Computed values

rutile GeO$_{2}$, (100) slab, d$_{slab}$ = 8.9 Å by DFT-PBE => electron affinity 6.6 eV
Ti (P6/mmm) by PET-OMat-S (machine-learned potential) => volume 17 Å³ per atom [observed: Ti (P63/mmc): volume 17.66 Å³/atom (diffraction)]
β-Si3N4 (P63/m), O substituting for N (site 2 of 2), 12.5% O by DFT-PBEsol => lattice constant a 7.744 Å, lattice constant c 2.896 Å, mean distance from the doped site to its 3 nearest neighbours 1.819 Å, change in volume per atom 2.514 %
Heusler NbRu$_{2}$Al, (110) slab, d$_{slab}$ = 4.4 Å by DFT (r2SCAN) => computed band gap 0.0 eV
CoNiSi$_{4}$ (R$\bar{3}$m, rhombohedral) by SCAN => density of states within about 0.4 eV of the Fermi level 0.170 states/eV per atom
TiNbSi$_{4}$ (Pmma, orthorhombic), (100) slab, d$_{slab}$ = 3.6 Å by DFT (LDA) => density of states within about 0.2 eV of the Fermi level 0.719 states/eV per atom
Mo2SeS3 (Cm), sheet, 2 layers by vdW-DF-C09 (remark: doubtful) => electron affinity 4.3 eV
Al$_{2}$In$_{2}$PAs$_{3}$ (Pmm2, orthorhombic) by PET-OMAD-S (machine-learned potential) => volume 25 Å³ per atom
AlIn$_{3}$Ga$_{2}$P$_{2}$Sb$_{4}$ (C2, monoclinic) by DFT (LDA) => energy of formation -0.2 eV per atom
δ′-Ti$_{2}$N, (001) slab, d$_{slab}$ = 11.1 Å by BLYP => work function 3.2 eV
SnO, freestanding sheet by DFT-PBEsol => ionization potential 5.4 eV
MgO, (001) thin film, film thickness ~10 Å by WC => ionization potential 5.1 eV